Computed values

rev-vdW-DF2+SOC run on AgPt2Cu (Pmmm) finished: N(E) within ~0.2 eV of E_F = 0.846 states/eV per atom
HSE06 run on In2Al2PSb3 (R3m, No. 160) finished: lowest zone-centre optic mode frequency (negative when imaginary) = 31.74 cm^-1
PBEsol run on BN (F-43m), +1.2% uniaxial strain along [001] finished: cell volume per atom = 5.9 A^3/atom [expt.: unstrained BN (F-43m): volume = 5.91 Å³/atom (diffraction)]
PET-OMat-S (machine-learned potential) run on CoWMo6 (C2/m, No. 12) (remark: not the ground state) finished: B_0 = 233 GPa
PBEsol run on Ta3AlC2 MAX phase, ε_[0001] = +1.5%, uniaxial (remark: without LO-TO splitting) finished: top zone-centre optical mode = 702 cm^-1
PBEsol run on ScCu4Cd (F-43m, No. 216), biaxial ε_∥ = +2.4%, (110) plane finished: N(E) within ~0.2 eV of E_F = 0.509 states/eV per atom, energy relative to the unstrained structure = 11.77 meV atom⁻¹, mean in-plane stress (negative in compression) = 5.301 GPa
HSE06 run on Hf4NiCu (P4/mmm, No. 123) finished: cell volume per atom = 18.5 A^3/atom
PET-OMAD-S (machine-learned potential) run on In3GaP3Bi (Pmm2, No. 25) finished: VRH shear modulus G = 23.71 GPa, modulus of elasticity (Hill average) = 62.32 GPa, Poisson's ratio from the Hill-averaged bulk and shear moduli = 0.315, v_L (polycrystal) = 3.940 km/s, polycrystalline transverse sound velocity = 2.049 km/s, Debye characteristic temperature from elastic data = 229.5 K
r2SCAN run on ScNbO4 (P2_1/c, No. 14) (remark: doubtful) finished: CBM effective mass = 0.72 m0
PET-OMat-S (machine-learned potential) run on Zr2NiAs4 (P-4m2, No. 115) finished: VRH shear modulus G = 50.75 GPa, modulus of elasticity (Hill average) = 133.0 GPa, second-order elastic constant C11 = 177.5 GPa, second-order elastic constant C12 = 83.94 GPa, second-order elastic constant C13 = 97.60 GPa, second-order elastic constant C33 = 141.4 GPa
PBEsol0 run on zincblende InN, ε_[111] = +1.2%, uniaxial finished: calculated band-gap energy = 0.98 eV [expt.: unstrained InN (zincblende, F-43m): band gap = 0.61 eV (direct)]
optB88-vdW run on ZrPt2S2Se4 (Cm, No. 8) finished: cell volume per atom = 22.4 A^3/atom
PBEsol run on LaIn2BiTe4 (P2/m, No. 10) finished: calculated band-gap energy = 0.00 eV
HISS run on TaNb2N3 (P-62c, No. 190) finished: calculated band-gap energy = 0.00 eV
PBEsol run on pyrite-type PtN2, ε_[001] = +1.5%, uniaxial finished: energy relative to the unstrained structure = 4.647 meV atom⁻¹, tension-positive uniaxial stress = 10.55 GPa
HSE06 run on GaAl3BAs5 (R3m, No. 160), biaxial ε_∥ = -1.5%, (0001) plane finished: lattice strain perpendicular to the (0001) planes = 0.688 %
PET-MAD-S 1.6 (machine-learned potential) run on Ag5Sn (C2, No. 5) finished: VRH shear modulus G = 24.92 GPa, modulus of elasticity (Hill average) = 68.07 GPa, Poisson's ratio from the Hill-averaged bulk and shear moduli = 0.366, v_L (polycrystal) = 3.440 km/s, polycrystalline transverse sound velocity = 1.582 km/s, Debye characteristic temperature from elastic data = 201.4 K
PBEsol run on Hg4ZnS3Se2 (R3m, No. 160), cell parameters taken from Cd4ZnS3Se2 finished: lowest zone-centre optic mode frequency (negative when imaginary) = 15.92 cm^-1
HSE06 run on CdInSbSe (R3m) finished: calculated lowest direct band-gap energy E_dir = 0.422 eV
LDA run on MgYNi2Si2 (P-3m1) finished: N(E) within ~0.2 eV of E_F = 0.496 states/eV per atom
PET-OMAD-S (machine-learned potential) run on Ca3Sn2PbTe6 (C2/m), -0.5% biaxial strain in the (001) plane finished: energy relative to the unstrained structure = 0.409 meV atom⁻¹, mean in-plane stress (negative in compression) = -0.418 GPa
PBEsol run on AlInGaBSb3As (Pm, No. 6) finished: formation energy = 0.12 eV atom⁻¹
PBEsol run on Al3PAs2 (P3m1, No. 156) finished: hole conductivity effective mass (directional harmonic mean) = 0.274 m0, VRH shear modulus G = 41.30 GPa, modulus of elasticity (Hill average) = 105.1 GPa, second-order elastic constant C11 = 140.0 GPa, second-order elastic constant C12 = 49.68 GPa
PBEsol run on ordered Hf0.5Ti0.5N (Pmma, No. 51), cell parameters taken from HfMoN2 finished: N(E) within ~0.2 eV of E_F = 0.404 states/eV per atom
PET-MAD-S 1.6 (machine-learned potential) run on ordered Zr0.25Ti0.75Zn (P4mm, No. 99) finished: second-order elastic constant C44 = 70.70 GPa, Poisson's ratio from the Hill-averaged bulk and shear moduli = 0.275, v_L (polycrystal) = 4.973 km/s, polycrystalline transverse sound velocity = 2.769 km/s, Debye characteristic temperature from elastic data = 361.8 K
r2SCAN run on K3ClBr2 (P-3m1), at 2 GPa finished: volume change = -8.981 %
r²SCAN+rVV10 run on Mn2Ge (P6_3/mmc, No. 194), biaxial ε_∥ = -1%, (0001) plane finished: N(E) within ~0.2 eV of E_F = 0.432 states/eV per atom, spin polarisation near the Fermi level = -5.65 %, largest local magnetic moment (spin contribution) = 3.385 μB, energy relative to the unstrained structure = 2.492 meV atom⁻¹, mean in-plane stress (negative in compression) = -3.361 GPa
PBEsol run on TaRu3Si2 (P4/mmm, No. 123) finished: (ρλ)_c = 34.91 10⁻¹⁶ Ω m²
PBEsol run on Sr2LaTaO6 (R-3) finished: formation energy = -3.15 eV atom⁻¹
SevenNet-0 (machine-learned potential) run on TaTi4CN4 (P3m1, No. 156) finished: second-order elastic constant C44 = 70.14 GPa, Poisson's ratio from the Hill-averaged bulk and shear moduli = 0.312, v_L (polycrystal) = 8.067 km/s, polycrystalline transverse sound velocity = 4.217 km/s, Debye characteristic temperature from elastic data = 646.3 K
r2SCAN run on Ge3Si2 (R-3m), +3% biaxial strain in the (0001) plane finished: cell volume per atom = 22.7 A^3/atom
r²SCAN+D3(BJ) run on VPO5 (P4/nmm) finished: cell volume per atom = 11.4 A^3/atom [expt.: VPO5 (Pnma): volume = 11.87 Å³/atom (diffraction)]